Simulation summary

Compound, Symmetry, Theory, Remark, V/N [Å3/atom], experimental value
Y4GaN5, Immm, PBEsol, -, 13.5, -
Hg3CdSe4, "I-42m, No. 121", Stillinger-Weber (force field), -, 28.0, -
PdMn, "Cmmm, No. 65", PET-OMat-S (machine-learned potential), not the ground state, 15.1, PdMn (P4/mmm): volume 14.84 Å³/atom (diffraction)
PbZrO3 (lead(II) zirconate), "Ima2, No. 46", SevenNet-0 (machine-learned potential), -, 16.2, "PbZrO3 (Pbam): volume 14.27 Å³/atom (100 K, diffraction)"
BeO2 (beryllium peroxide), "Pa-3, No. 205", r²SCAN, -, 6.5, -
Mo5Ti, "C2/m, No. 12", PET-MAD-S 1.6 (machine-learned potential), -, 15.7, -
Zn4Cu2GeSi, "P-6m2, No. 187", MACE-MPA-0 (machine-learned potential), -, 15.2, -
V3Ge, "P4/mmm, No. 123", PET-OMAD-S (machine-learned potential), -, 13.0, V3Ge (Pm-3n): volume 13.69 Å³/atom (diffraction)